Computed values

| crystal | symmetry | theory | result | experimental value |
|---|---|---|---|---|
| TmTl7 | Fm-3m | r²SCAN | bulk modulus 43 GPa | - |
| La6Ga11NbO28 | C2 | HSE06 | computed band gap 5.03 eV | La3Ga5.5Nb0.5O14 (Ca3Ga2Ge4O14 type, trigonal (also called orthorhombic in the paper), P321): band gap = 3.95 eV (powder, 300 K, UV-vis absorption) |
| Zn2GeS4 | I-42m | B3LYP | computed least direct gap 3.58 eV; computed band gap with spin-orbit coupling 3.57 eV; density 3.46 g/cm³; energy above competing phases 21 meV/atom | - |
| Re2C | P6_3/mmc | the Boltzmann equation for a metal (r2SCAN, scaled by Ziman's formula, with PBEsol's spin-orbit correction) | phonon-limited resistivity at 77 K by Ziman's formula 0.69 μΩ cm | - |